DFT results

trigonal ordered In0.5Sc0.5N [P3m1], neutral antisite In on the Sc sublattice, 36-atom simulation cell
functional: PBEsol
mean outward relaxation of the nearest neighbours around the defect: 0.060 Å
greatest distance moved by any host atom: 0.103 Å

rhombohedral Ga2AlInO6 [R3]
functional: r2SCAN
remark: doubtful: it includes the strain energy of another functional's geometry
enthalpy of mixing ΔH_mix from the R-3 end members GaAlO3 and GaInO3: 29.86 meV per atom

InAl3As2P2 [C2]
functional: GFN1-xTB (tight binding)
highest Γ-point phonon frequency of the simulation cell: 427.8 1/cm

chi-WCo3, substitutional Cu on the Co site, 1 out of 18
functional: r2SCAN
mean density of states in a window of roughly ±0.4 eV centred on EF: 0.620 states/eV per atom
spin polarisation in the vicinity of the Fermi level: -0.29 %
cell spin magnetic moment: 10.38 μB
highest spin moment of any atom: 0.984 μB

rhombohedral iron palladium (FePd) [R-3m], (11-20) surface plane, 5.3 Å thick layer
functional: PBEsol
mean density of states in a window of roughly ±0.2 eV centred on EF: 0.887 states/eV per atom
spin polarisation in the vicinity of the Fermi level: -67.58 %
highest spin moment of any atom: 3.015 μB

hexagonal InScS3(10-10) surface [P63/mmc], 7.2 Å thick layer
functional: PBE
ionization potential: 6.1 eV

MgZn2O3 [P3m1]
functional: optB86b-vdW+U
calculated largest gap near EF: 1.719 eV
calculated energy separation between the highest filled and lowest empty states: 1.719 eV
experimental value: MgZn2O3 (alloy, P63mc): band gap = 3.99 eV (film, optical transmission)

orthorhombic PbSnO2 [Imma]
functional: rev-vdW-DF2
a: 5.536 Å
unit-cell edge length b: 5.592 Å
c: 9.956 Å

tetragonal ordered ZnSe0.5S0.5 [P-4m2]
functional: PBE
remark: doubtful: it includes the strain energy of another functional's geometry
enthalpy of mixing ΔH_mix from the F-43m end members ZnS and ZnSe: 10.00 meV per atom

MgMnSeTe [Pm], Bi substituting for Mn, 1 in 8
functional: PET-OMat-S (machine-learned potential)
ΔE_sub: 0.6 eV

rhombohedral ordered SnS1.5Se0.5 [R-3m], substitutional Bi on the Se site, 1 out of 4
functional: HSE06
remark: doubtful
cell spin magnetic moment: 1 μB

rock salt lithium chloride(001) surface, 15.4 Å thick layer
functional: LDA
calculated Eg: 5.9 eV
experimental value: bulk LiCl (NaCl structure, Fm-3m): band gap = 9.4 eV

trigonal In3GaSe3S [P3m1], neutral Ga interstitial, 32-atom simulation cell
functional: r2SCAN+D3(BJ)
greatest distance moved by any host atom: 0.266 Å

Cd2ZnTe3 [I-4m2], (100) surface, 4.6 Å film
functional: PBE
surface energy γ: 0.2 J/m^2

CoPd [R-3m], (11-20) surface, 5.4 Å film
functional: PBE
mean density of states in a window of roughly ±0.2 eV centred on EF: 1.280 states/eV per atom
spin polarisation in the vicinity of the Fermi level: -79.29 %
highest spin moment of any atom: 2.032 μB

beta-tin silicon(110) surface [I41/amd], 21.9 Å thick layer
functional: WC
remark: doubtful: it includes the strain energy of another functional's geometry
surface energy γ: 1.3 J/m^2
experimental value: Si (Fd-3m): surface energy = 1.81 J/m² (single crystal, (110) face, double cantilever beam)

orthorhombic ordered In0.8Ga0.2Sb(100) surface [Imm2], 6.8 Å thick layer
functional: PBEsol
average nearest-neighbor distance ⟨dNN⟩: 2.757 Å
film thickness measured between the outermost atomic centers: 5.212 Å
smallest interatomic separation: 2.632 Å

rhombohedral zinc germanium nitride (ZnGeN2) [R3m], substitutional Si on the N site (next to 1 Ge and 3 Zn), (0001) biaxial strain ε∥ = -0.8% (ordered-cell indexing), 1 of 14 sublattice sites
functional: PBEsol
cell spin magnetic moment: 1.03 μB
highest spin moment of any atom: 0.164 μB

trigonal InGaAlAs3 [P3m1], neutral antisite Al on the As sublattice (next to 3 Al and 1 Ga), 24-atom supercell, elemental reference states
functional: PBE
remark: doubtful
defect formation energy: 2.7 eV

Al6TeSe3S2, two-dimensional crystal
functional: PBE
remark: doubtful
ionization potential: 5.8 eV

Cd5S3Se2 [R3m], (11-20) surface, 8.5 Å film
functional: PBE+D3(BJ)
electron affinity: 4.1 eV

trigonal Mg3Si2GeN6 [P31m]
functional: PBE
heat of formation: -0.8 eV atom⁻¹

orthorhombic HfGeSi2O8 [Pmmm]
functional: PBE
ρ: 6.165 g cm⁻³
average nearest-neighbor distance ⟨dNN⟩: 1.862 Å
a: 2.880 Å
unit-cell edge length b: 6.374 Å
c: 6.386 Å
mean interatomic distance between germanium and its 6 nearest neighbouring atoms: 1.903 Å

trigonal In2GaSb3 [P3m1], neutral antisite In on the Ga sublattice, 24-atom simulation cell
functional: PBEsol
remark: doubtful
mean density of states in a window of roughly ±0.4 eV centred on EF: 0.050 states/eV per atom